Compound; Space group; Case; Method; Remark; Mean atomic volume [Å3/atom]; measured
MgHg₄SSe₄; #160; -; PBEsol; -; 27.6; -
Nb2IrPt5; I4/mmm; -1% uniaxial strain along [100]; PET-OMat-S (machine-learned potential); -; 15.8; -
cubic BAs; #216; -; AFQMC; -; 13.6; volume = 13.63 Å³/atom (diffraction)
Bi-I; -; -; mBEEF; -; 34.8; volume = 35.38 Å³/atom (diffraction)
spinel Si₃N₄; -; -; PBEsol; -; 8.3; Si3N4 (P63/m): volume = 10.39 Å³/atom (150 K, diffraction)
La₂NiCu; #38; -; MACE-MPA-0 (machine-learned potential); -; 24.1; -
BaLaNO; #8; -; PBEsol; doubtful: it relaxed to a cell whose proportions differ from the given one's by over 8%; 19.4; -
TlTeS; #1; +1.5% biaxial strain parallel to (001); r2SCAN; -; 32.4; -
Fr₂AgYBr₂Cl₄; #139; -; TM; -; 31.9; -
K₂CdSnS₄; #5; under uniaxial strain of +1.6% in the [010] direction; r²SCAN+D3(BJ)-ATM; -; 28.0; -
Hf2GaC; R-3m; +0.75% uniaxial strain along [11-20]; PBEsol; -; 15.9; -
Ba₂SrSeO₆; #225; -; PBEsol; -; 14.5; -
WCrN; #129; -; r2SCAN; -; 10.6; -
In₃BP₄; #115; -; r2SCAN; -; 21.7; -
In4SbAs5; Imm2; -; SevenNet-l3i5 (machine-learned potential); -; 30.6; -
Ca₄GeS₅; #79; pressure: 2 GPa; r2SCAN; -; 22.1; -
Heusler FeCo₂Ga; -; under uniaxial strain of +1.5% in the [111] direction; HSE06; -; 12.4; unstrained FeCo2Ga (Fm-3m): volume = 11.80 Å³/atom (diffraction)
BeCdGe2P4; I-4; -; r2SCAN; -; 19.9; -
In3GaSbPAs2; Cm; -; SCAN+rVV10; -; 27.4; -
HgCdTe₂; #156; -; rVV10; -; 32.3; -
Cs₂AgTlCl₂F₄; #139; -; r2SCAN; -; 23.4; -
In₂CO; #122; -; PBEsol; -; 16.3; -
AuAlS₂; #166; -; r2SCAN; -; 19.4; -
Be₂SnPbSb₄; #82; -; HSE06; -; 28.4; -
CuNi3In4; Im-3m; -; HSE12; -; 15.4; -
Mn₂CoIn; #216; -; optPBE-vdW; not the ground state; 14.7; -
Ti2SSe2Te; P3m1; -; SCAN+rVV10; -; 23.0; -
HfTiNbSn; #99; -; SOGGA; -; 18.8; -
Sc₄InN₅; #87; -; PBEsol; -; 11.5; -
NaGaSTe; #164; -; vdW-DF3-opt2; -; 26.2; -
GeS₂; #72; -; r²SCAN+rVV10; -; 25.7; GeS2 (I-42d): volume = 22.88 Å³/atom (diffraction)
LaTlSe2; R-3m; -; HSE06; -; 32.5; -